Computed values

Sb2Te3 in R-3m (-4.5% (0001) biaxial strain) was studied in PBE+D3(BJ), where its theoretical band gap equals 0.00 eV. As measured, unstrained Sb2Te3 (rhombohedral, R-3m) has a band gap of 0.3 eV.

Within HSE06@PBE, AgAlPt3O8 in R3m is found to have a theoretical band gap of 2.72 eV.

Within DFT (PBE), TiSi2O6 in C222 (+4.5% shear strain between [001] and [100]) is found to have a theoretical band gap of 4.08 eV.

Within mBJ, Mg2Hg3S4Se in R3m is found to have a theoretical band gap of 1.35 eV.

Within GLLB-SC, wurtzite ZnS in P6_3mc (uniaxial strain ∥ [1-100]: +3%) is found to have a theoretical band gap of 3.38 eV. In the lab, unstrained ZnS (2H, P63mc) shows a band gap of 3.91 eV (2 K, gap at Gamma).

MoWSSe3 in P3m1 was studied in PBE+D3(BJ), where its theoretical band gap equals 0.72 eV.

BeGeAs2 in P3m1 was studied in PBE+D3(BJ), where its theoretical band gap equals 0.00 eV.

ZrGeO4 in I41/a (+2.25% uniaxial strain along [001]) was studied in HSE06@PBE, where its theoretical band gap equals 5.96 eV.

Pb2ZrTiO6 in Pmm2 (-1.2% (010) biaxial strain) was studied in HSE06 hybrid DFT, where its theoretical band gap equals 3.66 eV.

Within GW (G0W0@PBE), CuPt-type InAlP2 is found to have a theoretical band gap of 2.00 eV. Experimentally, Al0.5In0.5P (alloy, F-43m) has a smallest direct gap of 2.69 eV (film, 5 K).

CsRbO in F-43m (-1% biaxial strain in the (001) plane) was studied in GW (G0W0@PBEsol), where its theoretical band gap equals 2.78 eV.

CdCl2 in P-3m1 was studied in GW (G0W0@PBE), where its theoretical band gap equals 5.36 eV. In experiments on CdCl2 (R-3m), the band gap is 6.4 eV (single crystal, near-normal-incidence reflectance).

Ge3N4 in I-43d was studied in HSE06@PBE, where its theoretical band gap equals 3.32 eV.

Within HSEsol, a 2D sheet of TiTe2 is found to have a theoretical band gap of 0.71 eV.

Ga2TeSe in P3m1 (+1.6% (0001) biaxial strain) was studied in HSE06@PBE, where its theoretical band gap equals 0.62 eV. Experimentally, GaTe0.5Se0.5 (alloy, monoclinic, C2/m) has a band gap of 1.8 eV (nanostructure, photoluminescence).

WZrSiGe in Pmm2 (at the lattice parameters of WTiSiGe) was studied in revTPSS, where its theoretical band gap equals 0.00 eV.

Within PBE+D3(BJ), Zn5SSe2Te2 in R3m is found to have a theoretical band gap of 0.36 eV.

Within PBEsol+SOC, alpha-Sn in Fd-3m (+1.5% (001) biaxial strain) is found to have a theoretical band gap of 0.00 eV. When unstrained Sn (α, Fd-3m) is measured, the band gap is 0.0 eV (300 K).

Within PBE+D2, Nb2O3Se in P3m1 (+3% (0001) biaxial strain) is found to have a theoretical band gap of 0.00 eV.

RuCoAl2 in P4/mmm (uniaxial ε_[110] = +2%, ε_⊥ = 0) was studied in DFT (PBEsol), where its theoretical band gap equals 0.00 eV.

Within r2SCAN+D3(BJ), W2TaReS8 in P-6m2 is found to have a theoretical band gap of 0.00 eV.

Within HSE06@PBE, Al6P5As in P3m1 (+2% biaxial strain in (0001), no Poisson relaxation) is found to have a theoretical band gap of 2.12 eV.

beta-SrBr2 in Fm-3m was studied in HSE06@PBE, where its theoretical band gap equals 5.36 eV.

Li3AlH6 in R-3 was studied in HSE06@PBE, where its theoretical band gap equals 4.65 eV.

Within HSE06 hybrid DFT, Sc2InGaO6 in Cm (uniaxial strain ∥ [010]: +1.5%) is found to have a theoretical band gap of 4.47 eV.

zinc-blende InP (+0.5% (001) biaxial strain) was studied in HSE06@PBE, where its theoretical band gap equals 1.04 eV. Experimentally, unstrained InP (cubic (-43m), F-43m) has a band gap of 1.35 eV.

TiSnS4 in P3m1 (on the lattice of ZrSnS4) was studied in GW (G0W0@PBE), where its theoretical band gap equals 1.50 eV.

CuInSe2 in P3m1 (+2% biaxial strain in (0001), no Poisson relaxation) was studied in SCAN, where its theoretical band gap equals 0.00 eV. Experiment gives unstrained CuInSe2 (chalcopyrite, I-42d) a band gap of 1.02 eV.

InI3O9 in P6_3 was studied in DFT (PBE), where its theoretical band gap equals 2.95 eV.

Within DFT (PBEsol), Cs2CdS2O6 in R-3m is found to have a theoretical band gap of 3.29 eV.

W2MoCrN4 in P-3m1 (+1.5% uniaxial strain along [11-20]) was studied in DFT (PBEsol) (remark: doubtful), where its theoretical band gap equals 0.00 eV.

Within DFT (PBE), Sn2Sb2Te5 in P-1 (P-1 order with 50% unlike pairs) (remark: doubtful: the gap is so narrow that the bands may be crossed or inverted) is found to have a theoretical band gap of 0.05 eV.